Computed values

| Compound | Space group | System | Functional | Remark | Result | measured |
|---|---|---|---|---|---|---|
| triclinic Au2 S1 Se3 Si1 Sr1 | P1, #1 | - | AM05 | - | hole effective mass (harmonic mean over directions) 0.427 m_0 | - |
| VPbO2 | R-3m | +2% uniaxial strain along [11-20] | optB88-vdW | - | average DOS within approximately ±0.2 eV of the Fermi level 0.832 states/eV per atom; avg. Fermi velocity vF 2.390 10⁵ m/s; spin polarization P close to the Fermi level 89.21 %; maximum spin magnetic moment on a single atom 1.669 μ_B | - |
| rhombohedral Ba1 O6 Sr1 Zr2 | R3, #146 | - | rigid-ion Morse (force field) | - | B0 108 GPa | - |
| trigonal Ba2 H2 S1 | P-3m1, #164 | - | GGA-PBEsol | - | formation energy from the elements -1.2 eV per atom | - |
| orthorhombic ordered K0.75Rb0.25Br | Cmmm, #65 | - | PET-MAD-S 1.6+D3(BJ) (machine-learned potential) | - | formation energy from the elements -2.2 eV per atom | - |
| α-NaFeO2-type SrHfN2 | - | - | PET-OMAD-S (machine-learned potential) | - | formation energy from the elements -1.5 eV per atom | - |
| monoclinic N6 Zn1 | P21/c, #14 | +1% (001) biaxial strain | rVV10 | - | cell volume per atom 14 A^3/atom | - |
| monoclinic Al1 As3 B1 In1 | Cm, #8 | - | r²SCAN | - | cell length a 12.95 angstrom; lattice parameter b 3.846 angstrom; lattice constant c 5.631 angstrom; ρ 4.959 g/cm^3; mean nearest-neighbour distance 2.251 angstrom; conventional unit-cell parameter β 115.7 ° | - |
| HgZn2S2Te | P3m1 | - | HISS | - | calculated minimum direct energy gap 0.397 eV; hole effective mass (harmonic mean over directions) 0.237 m_0 | - |
| tetragonal As2 Hf1 Pd1 Sr1 | I-4m2, #119 | lattice parameters set to SrHfNiAs2 values | r²SCAN | - | calculated band-gap energy 0.0 eV | - |
| monoclinic Ag1 Cu1 O2 | C2/m, #12 | - | DFT-LDA | - | average DOS within approximately ±0.2 eV of the Fermi level 0.337 states/eV per atom; avg. Fermi velocity vF 2.264 10⁵ m/s | - |
| cubic Cd1 F6 Mg1 Rb2 | Fm-3m, #225 | +1.5% (001) biaxial strain | r²SCAN | without LO-TO splitting | ω_max(Γ) 484 cm-1 | - |
| cubic Ba2 O6 Ru1 Ta1 | Fm-3m, #225 | - | PET-OMat-S (machine-learned potential) | - | arithmetic mean of the Voigt and Reuss shear moduli 79.43 GPa; modulus of elasticity (Hill average) 204.8 GPa; C11 275.0 GPa; C12 105.7 GPa; C44 76.12 GPa; Poisson's ratio (Voigt–Reuss–Hill average) 0.289 | - |
| tetragonal Au5 Sc1 | P4/mmm, #123 | - | optB88-vdW | - | calculated band-gap energy 0.0 eV | - |
| tetragonal Ca1 O8 V2 Zr1 | I-4m2, #119 | - | DD-r2SCANH+SOC | - | calculated band-gap energy 4.8 eV | - |
| orthorhombic Ac1 Lu1 Se3 | Cmcm, #63 | - | HSE | without LO-TO splitting | ω_max(Γ) 211 cm-1 | - |
| tetragonal In3 Ru1 | P42/mnm, #136 | -1% (110) biaxial strain | GGA-PBEsol | without LO-TO splitting | ω_max(Γ) 260 cm-1 | - |
| orthorhombic Ag1 Fr1 O2 | Cmcm, #63 | - | M06-SX | - | calculated band-gap energy 3.3 eV | - |
| MgHgTe2 | C2/m | - | SG4 | - | formation energy from the elements -0.4 eV per atom | - |
| CoNi2In2 | P3m1 | - | GGA-PBEsol | - | average DOS within approximately ±0.2 eV of the Fermi level 1.036 states/eV per atom; spin polarization P close to the Fermi level -30.59 %; maximum spin magnetic moment on a single atom 0.888 μ_B | - |
| tetragonal Pb3 Se1 Sn2 Te4 | I4mm, #107 | pressurized to 1.5 GPa | r²SCAN | - | wavenumber of the lowest-lying optical phonon at the Brillouin zone centre (negative if imaginary) -33.26 cm-1 | - |
| tetragonal Na1 Rb1 Te1 | P4/nmm, #129 | - | r²SCAN | - | direction-averaged lattice contribution to the thermal conductivity at 300 K 1.468 W/m-K; phonon thermal conductivity perpendicular to the c-axis at 300 K 1.674 W/m-K; κL along the c axis at 300 K 1.056 W/m-K; mean κ_lat of the monoisotopic crystal at T = 300 K 1.481 W/m-K | - |
| W2N | P63/mmc | +1.6% biaxial strain in the (0001) plane | WC | - | cell volume per atom 12 A^3/atom | - |
| trigonal B1 Ga2 P3 | P3m1, #156 | -0.75% (0001) biaxial strain | r²SCAN | - | E_strained − E_unstrained 1.442 meV per atom; mean in-plane normal stress in the tension-positive convention -1.752 GPa | - |
| monoclinic Ca4 La3 Y1 Zn4 | Cm, #8 | - | r²SCAN | - | cell volume per atom 30 A^3/atom | - |
| FeSi2 | P4/mmm | -1.6% biaxial strain in the (001) plane | GGA-PBEsol | - | cell volume per atom 12 A^3/atom | unstrained FeSi2 (P4/mmm): volume = 12.47 Å³/atom (diffraction) |
| tetragonal Co3 Ir1 Sc6 Sn2 | I4mm, #107 | - | GGA-PBEsol | - | average DOS within approximately ±0.4 eV of the Fermi level 0.579 states/eV per atom; spin polarization P close to the Fermi level 5.41 %; arithmetic mean of the Voigt and Reuss shear moduli 44.11 GPa; modulus of elasticity (Hill average) 115.1 GPa; highest Γ-point phonon frequency of the simulation cell 280.0 cm-1; maximum spin magnetic moment on a single atom 0.328 μ_B | - |
| tetragonal Ag2 Sr1 Zn2 | I4/mmm, #139 | - | r2SCAN+rVV10 | doubtful: it includes the strain energy of another functional's geometry | formation energy from the elements -0.2 eV per atom | - |
| tetragonal Ca1 P2 Pd2 | P4/mmm, #123 | - | r2SCAN-L | - | average DOS within approximately ±0.2 eV of the Fermi level 0.362 states/eV per atom | - |
| Mg3Pd6Ag2Au | C2/m | +1.6% biaxial strain in the (001) plane | r²SCAN | - | distance from silver to the furthest atom in its first coordination sphere 2.969 angstrom; strain perpendicular to the (001) plane -1.185 % | - |
| NiPtBr6 | R-3 | - | PBEsol+SOC | not the ground state | maximum spin magnetic moment on a single atom 1.192 μ_B; magnitude of the largest atomic orbital magnetic moment 0.114 μ_B | - |
| tetragonal Ag1 Ga1 Mg2 S4 | I-42m, #121 | - | GGA-PBEsol | - | electron effective mass m* 0.21 m_0 | - |